{"compound": "Si2C (disilicon carbide)", "space_group": "I41/amd, tetragonal", "system": "(110)-oriented surface, 4.6 Å thick layer", "method": "DFT (LDA)", "work function [eV]": 5.3}
{"compound": "CdZnSSe", "space_group": "P3m1, trigonal", "system": "substitutional Cl impurity at the S site (next to 4 Cd), x_Cl = 6.25%", "method": "DFT (PBEsol)", "theoretical width of the largest electronic gap close to EF [eV]": 0.532, "theoretical highest occupied to lowest unoccupied eigenvalue gap [eV]": 0.000, "measured": "Cd0.5Zn0.5S0.5Se0.5 (wurtzite, P63mc): band gap = 2.45 eV (film, 300 K, optical transmission)"}
{"compound": "Ti2Pt6Cu3Ag", "space_group": "Cm, monoclinic", "method": "DFT (r2SCAN)", "formation energy from the elements [eV atom⁻¹]": -0.6}
{"compound": "FePtCu3", "space_group": "Cm, monoclinic", "method": "DFT (PBEsol)", "a-axis lattice constant [Å]": 4.545, "lattice parameter b [Å]": 2.618, "unit-cell edge length c [Å]": 10.52, "calculated density [g cm⁻³]": 11.84, "average nearest-neighbor distance [Å]": 2.536, "mean interatomic distance between copper and its 12 nearest neighbouring atoms [Å]": 2.583}
{"compound": "Sn2Ge2STe3", "space_group": "R3m", "system": "In substituting for Sn (3-fold site), 1 in 8", "method": "DFT (PBEsol)", "substitutional energy [eV]": 0.1}
{"compound": "Zr3AlN", "space_group": "Cmcm, orthorhombic", "system": "substitutional S impurity at the N site, 1 of 6 replaced", "method": "optB86b-vdW", "electronic density of states near the Fermi level (within about 0.4 eV) [states/eV per atom]": 0.611}
{"compound": "K2PbSeTe", "space_group": "P-1", "system": "Au substituting for Pb, 1 in 6", "method": "DFT (LDA)", "remark": "doubtful: it includes the strain energy of another functional's geometry", "substitutional energy [eV]": 1.1}
{"compound": "LaYLu2O6", "space_group": "Pmn21, orthorhombic", "method": "DFT (LDA)", "remark": "doubtful: it includes the strain energy of another functional's geometry", "formation energy from the elements [eV atom⁻¹]": -3.8}